Computed values

1. Zr2MoAg (P4/mmm): DFT-LDA volume per atom 18.2 A^3/atom
2. ordered In0.4Ga0.4Al0.2Sb (I-4m2): PET-OMAD-S (machine-learned potential) volume per atom 31.0 A^3/atom
3. Cs4BeAs2 (R-3m): DFT-LDA volume per atom 39.0 A^3/atom
4. Ba3Lu4O9 (R32), +1% biaxial strain in the (0001) plane: SevenNet-0 (machine-learned potential) volume per atom 16.6 A^3/atom [observed: unstrained Ba3Lu4O9 (R3): volume 16.24 Å³/atom (diffraction)]
5. ordered InSbTe2.5Se0.5 (Pm): HSE06+D3(BJ) volume per atom 28.9 A^3/atom
6. Ca6ZrSe8 (Fm-3m), -1.2% biaxial strain in the (111) plane: DFT (PBEsol) volume per atom 25.9 A^3/atom
7. AlGa2PSb2 (Cm): HSE06 hybrid DFT volume per atom 26.1 A^3/atom
8. CaTi2Ir2 (I4/mmm): optB88-vdW volume per atom 19.5 A^3/atom